DFT results

Compound	Symmetry	Case	Functional	Remark	Result	experimental value
SrBaF4	R-3m	(11-20) facet, 6.5 Å thick film	GGA-PBE	-	electron affinity χ 0.98 eV	-
Co2C	Pnnm	-	PET-OMat-S (machine-learned potential)	-	volume per atom 9.1 A^3/atom	volume 9.38 Å³/atom (diffraction)
Mg3H2Cl4	-	(100) surface slab, about 7 Å thick, orientation given in the ordered crystal's axes, with iodine in place of the outermost chlorine	GGA-PBEsol	-	ionization potential (IP) 5.67 eV	-
δ′-Ti2N	-	-	GGA-PBEsol	-	enthalpy of formation -1.48 eV atom⁻¹	Ti2N (P42/mnm): formation enthalpy -397.4 kJ/mol (handbook value quoted as experimental)
FeLiAs	P4/nmm	(100) facet, 3.7 Å thick film	GGA-PBEsol	doubtful	average nearest-neighbor distance 2.347 Å; vertical distance between the film's topmost and bottommost nuclei 2.267 Å; smallest interatomic separation 2.241 Å	-
InS	P63/mmc	two-dimensional (2D) nanosheet, layer number N = 1	PBE+D3(BJ)	-	enthalpy of formation -0.53 eV atom⁻¹	-
MoTeSe	C2/m	two-dimensional (2D) nanosheet, 2-layer	LDA	-	cleavage energy Ecl 0.22 J/m^2	-
Ru2GeSi	P21	-	GGA-PBEsol	-	cell parameter a 4.754 Å; length of lattice vector b 4.762 Å; lattice parameter c 4.769 Å; mass density 9.318 g/cc; average nearest-neighbor distance 2.411 Å; lattice angle β of the conventional cell 90.95 deg	-
TiAs	P63/mmc	(11-20) facet, 3.6 Å thick film	r2SCAN+rVV10	-	work function Φ 4.93 eV	-
GaAl3N4	Cm	(010) surface, 4.7 Å film	HSE06@PBE	-	ionization potential (IP) 6.28 eV	-
beta-MoSi2	P6222	(11-20) facet, 3.8 Å thick film	r²SCAN	-	average nearest-neighbor distance 2.475 Å; vertical distance between the film's topmost and bottommost nuclei 2.373 Å; smallest interatomic separation 2.424 Å	-
Sb4Te5Se	-	sheet	HSE06@PBE	doubtful	ionization potential (IP) 5.14 eV	-
PbO	P4/nmm	sheet, 2 layers	r2SCAN+rVV10	-	ionization potential (IP) 4.54 eV	-
ScGaInSb3	I4mm	Cd incorporated on the In sublattice, 1 out of 5	LDA	-	near-Fermi-level density of states (DOS, window half-width ≈ 0.4 eV) 0.477 states/eV per atom	-
TiZrBa2O6	P4mm	-	revPBE	doubtful: it includes the strain energy of another functional's geometry	enthalpy of formation -3.01 eV atom⁻¹	-
InSc5N6	C2/m	(100) facet, 14.3 Å thick film	TPSS	doubtful: it includes the strain energy of another functional's geometry	surface energy per unit area 2.81 J/m^2	-